{"formula": "MgZn2SSe2", "sg": "I-4m2", "xc": "PBEsol+D3(BJ)", "cell volume per atom [Å³/atom]": 21.8}
{"formula": "ScCo₃B₂", "sg": "P6/mmm, hexagonal", "xc": "SevenNet-0 (machine-learned potential)", "cell volume per atom [Å³/atom]": 10.3, "experimental value": "volume = 10.23 Å³/atom (diffraction)"}
{"formula": "BaSr₂Cd₂O₅", "sg": "C2/m, monoclinic", "xc": "DFT (r2SCAN)", "cell volume per atom [Å³/atom]": 16.1}
{"formula": "TiPd₇", "sg": "Fm-3m, cubic", "xc": "hybrid DFT (HSE06)", "cell volume per atom [Å³/atom]": 14.8}
{"formula": "Mg₂SiO₄", "sg": "I-42d, tetragonal", "case": "under 6 GPa pressure", "xc": "DFT-PBEsol", "cell volume per atom [Å³/atom]": 10.3, "experimental value": "Mg2SiO4 (Pnma) at ambient pressure: volume = 10.31 Å³/atom (77 K, diffraction)"}
{"formula": "Pd2AgGa", "sg": "P4/mmm", "xc": "SCAN+rVV10", "cell volume per atom [Å³/atom]": 14.9}
{"formula": "GaAl₂P₃", "sg": "P3m1, trigonal", "case": "under 2 GPa pressure", "xc": "DFT-PBEsol", "cell volume per atom [Å³/atom]": 19.9}
{"formula": "PdCu", "sg": "R-3m, rhombohedral", "xc": "DFT-PBEsol", "cell volume per atom [Å³/atom]": 13.1, "experimental value": "PdCu (Pm-3m): volume = 13.34 Å³/atom (diffraction)"}
{"formula": "Ta5NbSi2", "sg": "P-4m2", "xc": "AM05", "cell volume per atom [Å³/atom]": 16.2}
{"formula": "Sr2Au", "sg": "Fm-3m", "xc": "SevenNet-0 (machine-learned potential)", "cell volume per atom [Å³/atom]": 38.1}
{"formula": "Sc₂HfO", "sg": "Cmmm, orthorhombic", "xc": "r2SCAN+rVV10", "cell volume per atom [Å³/atom]": 17.1}
{"formula": "NaLiAgP", "sg": "F-43m, cubic", "xc": "DFT-PBEsol", "cell volume per atom [Å³/atom]": 15.9}